Formula  Space group  Method  Result  measured
Y6P2Te3Se  C2/m  r2SCAN+rVV10  mean net atomic charge of Y from Bader analysis 1.71 e; mean net atomic charge of P from Bader analysis -2.17 e; mean net atomic charge of Te from Bader analysis -1.43 e; mean net atomic charge of Se from Bader analysis -1.63 e  -
Hf3Cu4Ga2  P-62m  r2SCAN  nearest-neighbour spacing d(Cu–Cu) 2.48 Å; nearest-neighbour bond length d(Cu–Ga) 2.50 Å; nearest-neighbour bond length d(Hf–Cu) 2.60 Å  -
CsCeHgTe3  Cmcm  HSE06  calculated lowest direct bandgap 1.87 eV  -
SrScBi  I4/mmm  r2SCAN+rVV10  site-resolved magnetic moment (Sc) 0.55 μB  -
Cs2PdBr3F  Amm2  r2SCAN+rVV10  energy separation ΔE to the next valence band 0.09 eV  -
CuAl2Br8  C2/m  r2SCAN+rVV10  formation energy per atom -1.0 eV per atom  -
C4H20I8N2O4Sb2  P21/c  r2SCAN+rVV10  volume 16 Å³/atom  volume = 16.30 Å³/atom (85 K, diffraction)
C6H4S4  P21/c  r2SCAN+rVV10  average electron effective mass 1.50 mₑ  -